Simulation summary

BiCu3S3 (P212121); rev-vdW-DF2; atomic volume 18.8 Å³/atom; vs lab value: volume = 19.26 Å³/atom (diffraction)
CsYTe3O8 (No. 148); revPBE+D3; atomic volume 17.4 Å³/atom; vs lab value: volume = 17.48 Å³/atom (298 K, diffraction)
Hf3Ge2 (No. 127); r2SCAN meta-GGA; atomic volume 18.7 Å³/atom
YbB6 (No. 221); LAK; atomic volume 10.1 Å³/atom
Heusler Ni2MnSn; r2SCAN0; atomic volume 13.7 Å³/atom; vs lab value: volume = 13.85 Å³/atom (diffraction)
SiI4 (No. 205); r2SCAN+rVV10; atomic volume 41.6 Å³/atom; vs lab value: volume = 42.98 Å³/atom (diffraction)
erbium aluminum garnet (Er3Al5O12); revPBE; atomic volume 11.1 Å³/atom; vs lab value: volume = 10.78 Å³/atom (293 K, diffraction)
rutile ZnF2; r2SCAN meta-GGA; atomic volume 11.6 Å³/atom; vs lab value: volume = 11.55 Å³/atom (diffraction)
olivine-type LiMgPO4; DFT-LDA; atomic volume 9.6 Å³/atom; vs lab value: volume = 10.05 Å³/atom (diffraction)
Ba2ZnV2O8 (P21/c); MS2; atomic volume 15.2 Å³/atom; vs lab value: volume = 15.12 Å³/atom (diffraction)
CuSiO3·H2O (No. 148); rVV10; atomic volume 10.2 Å³/atom; vs lab value: volume = 9.99 Å³/atom (diffraction)
α-V2O5 (No. 59); LAK; atomic volume 12.8 Å³/atom; vs lab value: volume = 12.65 Å³/atom (diffraction)